DFT results

Fe2Co5Ge (Pbam) by DFT (r2SCAN) → energy of the cheapest swap of two unlike atoms -0.05 eV
Ti$_4$C$_3$O (R$\bar{3}$m, no. 166) by DFT (r2SCAN) → density 5.00 g/cm³, energy above competing phases 31 meV/atom, cohesive energy 7.02 eV/atom, states at Fermi level 0.35 per eV per atom
W$_2$FeB$_2$(112) (Immm, no. 71) by DFT (r2SCAN) → work function 4.9 eV
Hf$_2$Ni$_3$Rh$_3$(112) (Pmmm, no. 47) by DFT (r2SCAN) → work function 4.6 eV
Na$_2$CrF$_4$ (P2$_1$/c, no. 14) by r²SCAN+U → shear modulus 24 GPa, Young's modulus 61 GPa
1T-titanium diselenide by vdW-DF-cx → volume 21 Å³/atom; vs observed: volume 21.80 Å³/atom (diffraction)
TiNb$_3$C$_3$(100) (Pm$\bar{3}$m, no. 221) by the study of adsorption in HSE06 (starting from r²SCAN's structures) → adsorption energy of H by HSE06 -1.304 eV
Sc$_5$WRu$_6$ (Cmmm, no. 65) by DFT (r2SCAN) → energy of formation -0.6 eV/atom